(11-20) 2H-Ge surface, hydrogen-terminated film, 10.0 Å thick | PW91 | ionization potential 4.52 eV
(11-20) ordered ZnS0.5Se0.5 surface in P3m1, 3.8 Å slab | DFT-LDA | ionization potential 6.16 eV
Hf2TaNbTi4O16 in Imm2 | GGA-PBEsol | calculated density 6.626 g cm⁻³ | ⟨d_NN⟩ 1.971 angstrom | lattice parameter along the a axis 6.621 angstrom | unit cell dimension b 6.699 angstrom | c-axis lattice parameter 12.18 angstrom | avg. distance from Nb to its 6 NNs 2.013 angstrom
AgAlSb4O12 in P2/m, neutral antimony vacancy (site 1 of 2), simulation box of 36 atoms | GGA-PBE (remark: doubtful) | density of states within about 0.4 eV of the Fermi energy 0.412 states/eV per atom
hessite (Ag2Te), (010) surface, 8.8 Å slab | r2SCAN+D4 | electron affinity 4.72 eV
rocksalt YS | GGA-PBE | formation energy per atom -2.03 eV per atom
(111) beta-MgPd3 surface, 6.8 Å slab | DFT-LDA (remark: doubtful: it includes the strain energy of another functional's geometry) | γ_surf 1.68 J m⁻²
(100) BaHCl surface in P4/nmm, 6.5 Å slab | GGA-PBE | electron affinity 1.28 eV
(110) rocksalt SrS surface in Fm-3m, 4.2 Å slab | SCAN | ionization potential 4.80 eV
In6TeSSe4 in Cm, 2D slab, 2 ML | DFT-LDA | calculated band-gap energy 0.89 eV
willemite-II Si3N4, neutral silicon vacancy, 28-atom supercell, N-rich conditions | GGA-PBE | ΔE_f 7.80 eV
Ga3Al3Sb2P4 in Cm | PBE+D3(BJ) (remark: doubtful: it includes the strain energy of another functional's geometry) | formation energy per atom -0.32 eV per atom
KNa2AuO in P4/mmm | MACE-MPA-0 (machine-learned potential) | G_Hill 18.13 GPa | isotropic Young's modulus in the Voigt–Reuss–Hill (VRH) scheme 45.72 GPa | highest Γ-point phonon frequency of the simulation cell 302.4 cm^-1
GeSi3H, sheet, with Cl for the outermost H | GGA-PBE | electron affinity 5.10 eV
ZrSiN2F2, (010)-oriented slab, roughly 7 angstroms thick, using the ordered phase's crystallographic axes | HSE06@PBE | calculated smallest valence-to-conduction band gap at the same k-point 4.069 eV
SnGeBi4Te8 in C2/m, 2D slab, 2 ML | r²SCAN | calculated band-gap energy 0.83 eV
ordered Ga0.2Al0.8As in Cm, neutral native aluminum interstitial, simulation box of 30 atoms | HSE | calculated widest DOS gap near the Fermi level E_F 0.684 eV | calculated energy gap between occupied and unoccupied states 0.000 eV
In2GaAlSbAs3 in Pmm2 | PET-OMat-S (machine-learned potential) | bulk modulus 51 GPa
Li4Zn4As3P in P-43m | MACE-MPA-0 (machine-learned potential) | bulk modulus 63 GPa
TaWMo2S8 in Pmm2 | GFN1-xTB (tight binding) | density of states within about 0.4 eV of the Fermi energy 0.370 states/eV per atom
CdAl4 in R-3m | GGA-PBE (remark: without LO-TO splitting) | ω_max(Γ) 304 cm^-1
(11-20) TiSi3C4 surface in P3m1, 7.8 Å slab | r²SCAN | ionization potential 4.79 eV
(001) TaNSe surface in P2_1/c, 11.2 Å slab | r2SCAN+rVV10 | calculated smallest valence-to-conduction band gap at the same k-point 0.452 eV
(010) Hg2ZnSSe2 surface in Cm, 8.5 Å slab | SevenNet-l3i5 (machine-learned potential) | γ_surf 0.18 J m⁻²
Ti2CN in R-3m, neutral antisite carbon on the nitrogen sublattice, simulation box of 28 atoms | DFT-LDA | density of states within about 0.4 eV of the Fermi energy 0.288 states/eV per atom
SnSSe in Cm, sheet, 1 layer | PBE+D3(BJ) (remark: doubtful) | CBM effective mass 0.35 m_e
Th2Zn in I4/mcm, Cd substituting for Zn, 25% Cd | GGA-PBEsol | density of states within about 0.4 eV of the Fermi energy 1.119 states/eV per atom
(110) B2 MgAu surface in Pm-3m, 16.1 Å slab | PBE+D3 | calculated band-gap energy 0.00 eV
ZrSSe in P6_3mc, 2D slab, 4 ML | GGA-PBE (remark: doubtful) | ionization potential 5.77 eV
Ti3Ta3Ru4Cu2 in P-3m1, (10-10) surface, 11.4 Å film | GGA-PBEsol | density of states within about 0.2 eV of the Fermi energy 0.698 states/eV per atom
SiAl2 in P-3m1, (10-10) surface, 22.2 Å film | PBE+D3 | density of states within about 0.2 eV of the Fermi energy 0.382 states/eV per atom
AlN in Fm-3m | r2SCAN+rVV10 | mean atomic volume 8.2 Å3/atom; vs observed: AlN (P63mc): volume 10.43 Å³/atom (diffraction)